Task: estimate the GGA-PBE result for LuY (R-3m).
Answer: V/N 30.7 Å³ per atom

Q: What does GGA-PBEsol give for akimotoite (MgSiO3) (R-3) (-2% uniaxial strain along [0001])?
A: The ΔE vs. the undeformed cell is 3.664 meV per atom and the uniaxial stress (+ tensile, − compressive) is -6.722 GPa.

Q: What does PBE+D3 give for tetragonal CaSn2ZnO4 (I4mm, No. 107)?
A: The computed min. direct gap is 1.804 eV.

Task: estimate the GGA-PBE result for trigonal Ti2YScO6 (P3m1, No. 156) (at a pressure of 6 GPa).
Answer: magnetic moment per atom 0.20 μ_B/atom

Task: estimate the GLLB-SC result for tetragonal In2Te5 (I4/m, No. 87) (under uniaxial strain of +1.5% in the [001] direction).
Answer: computed VBM–CBM gap 1.31 eV

Task: estimate the PBE+U result for rhombohedral NiPbO3 (R3c, No. 161).
Answer: V/N 12.3 Å³ per atom

Q: What does PET-OMAD-S (machine-learned potential) give for WVN2 (Pmm2)?
A: The heat of formation is -0.93 eV per atom.

Task: estimate the SCAN result for orthorhombic GeS2 (Ibam, No. 72) ((001) plane strained biaxially by +1.2%).
Answer: m_e* 0.67 m₀

Q: What does PBE+U give for cubic Ni4MnGeO8 (F-43m, No. 216)?
A: The a-axis length is 8.350 Å.

Task: estimate the PET-OMAD-S (machine-learned potential) result for orthorhombic Nb5V2C3N4 (Imm2, No. 44).
Answer: lowest Γ-point phonon frequency excluding acoustic modes (imaginary reported as negative) -168.5 cm⁻¹

Q: What does GGA-PBEsol give for tetragonal ordered Cd0.5Zn0.5Te (P-4m2, No. 115) (same cell size and shape as HgZnTe2)?
A: The nearest-neighbor distance averaged over all atoms is 2.686 Å and the average of the 4 shortest interatomic distances from the Cd site is 2.793 Å.

Task: estimate the PBE+D3 result for rhombohedral In2Ga3PAs4 (R3m, No. 160).
Answer: bulk modulus K 60 GPa

Task: estimate the HSE06@PBE result for trigonal ordered Ge0.625Si0.375 (P3m1, No. 156) ((0001) plane strained biaxially by +1%).
Answer: computed VBM–CBM gap 0.77 eV

Experimentally, ScTlS2 (P63/mmc) has a band gap of 1.51 eV (optical).
Task: estimate the GW (G₀W₀@PBEsol) result for hexagonal ScTlS2 (P63/mmc, No. 194).
Answer: computed VBM–CBM gap 1.51 eV

Q: What does r²SCAN give for orthorhombic Mn2PdCo (Pmmm, No. 47) (remark: not the ground state)?
A: The magnetic moment per atom is 2.29 μ_B/atom.

Q: What does r²SCAN give for Al2AsN (Cm) (-0.5% biaxial strain in the (010) plane)?
A: The a-axis length is 12.83 Å, the lattice parameter b is 3.571 Å, the lattice parameter c is 6.087 Å, the density ρ is 3.823 g/cm^3, the nearest-neighbor distance averaged over all atoms is 2.045 Å and the shortest N–neighbor distance in the first coordination shell is 1.883 Å.

Task: estimate the HSE06@PBE result for rhombohedral NaLiSbNbS6 (R3, No. 146).
Answer: computed VBM–CBM gap 1.38 eV

Q: What does MS2 give for hexagonal NaGeN (P63mc, No. 186) (remark: doubtful: it includes the strain energy of another functional's geometry)?
A: The heat of formation is -0.22 eV per atom.

Task: estimate the DFT-LDA result for hexagonal AgBSn (P63/mmc, No. 194) (remark: without LO-TO splitting).
Answer: highest phonon wavenumber at q = 0 (without LO–TO splitting) 593 cm⁻¹

Task: estimate the MACE-MPA-0 (machine-learned potential) result for tetragonal Re2MoO9 (P4/mmm, No. 123) (under uniaxial strain of -1% in the [110] direction).
Answer: V/N 13.8 Å³ per atom

Task: estimate the r2SCAN+D3(BJ) result for ScB3N4 (C2/m).
Answer: V/N 10.0 Å³ per atom

Experimentally, unstrained CaS (Fm-3m) has a smallest direct gap of 5.3 eV.
Task: estimate the GLLB-SC result for rock-salt CaS (under uniaxial strain of -1% in the [001] direction).
Answer: computed min. direct gap 5.458 eV

Measurements on Mg2Pb (Fm-3m) at ambient pressure find a volume of 26.38 Å³/atom (293 K, diffraction).
Q: What does r²SCAN give for Mg2Pb (Fm-3m) (at 4 GPa)?
A: The V/N is 24.4 Å³ per atom.

Task: estimate the GGA-PBE result for orthorhombic HfZrNb3CN4 (Imm2, No. 44) ((001) plane strained biaxially by -2%).
Answer: V/N 11.2 Å³ per atom

Task: estimate the GGA-PBE result for orthorhombic SrNiIn4 (Cmcm, No. 63).
Answer: heat of formation -0.31 eV per atom

Task: estimate the r²SCAN result for tetragonal InB5Al2N8 (I-4m2, No. 119).
Answer: hole effective mass (harmonic mean over directions) 0.870 m₀

Experimentally, InN (F-43m) has a highest zone-centre phonon of 457 cm⁻¹ (film, Raman scattering).
Q: What does GGA-PBEsol give for wurtzite InN (P63mc, No. 186) ((0001) biaxial strain, ε_∥ = +1.5%, ε_⊥ = 0) (remark: without LO-TO splitting)?
A: The highest phonon wavenumber at q = 0 (without LO–TO splitting) is 540 cm⁻¹.

Task: estimate the PET-MAD-S 1.6 (machine-learned potential) result for orthorhombic ordered Sc0.5Ga0.5N (Pmmn, No. 59).
Answer: heat of formation -1.20 eV per atom

Task: estimate the GLLB-SC result for GaAlP2 (P3m1) (+1% uniaxial strain along [0001], other dimensions held).
Answer: m_e* 0.30 m₀

Task: estimate the HSE06@PBE result for monoclinic MgCd7Se3Te5 (Cm, No. 8) (under uniaxial strain of +1% in the [010] direction).
Answer: computed VBM–CBM gap 1.30 eV

Task: estimate the PET-OMat-S (machine-learned potential) result for Al2Au (Fm-3m) (on the lattice of Al2Cu) (remark: without LO-TO splitting).
Answer: highest phonon wavenumber at q = 0 (without LO–TO splitting) 316 cm⁻¹

Q: What does MACE-MPA-0 (machine-learned potential) give for tetragonal MnCuZnAl (P4mm, No. 99)?
A: The C44 is 90.32 GPa, the Poisson's ratio (Voigt–Reuss–Hill average) is 0.312, the aggregate compressional wave velocity V_P is 5.334 km/s, the polycrystalline shear wave velocity is 2.789 km/s and the θ_D^el is 393.2 K.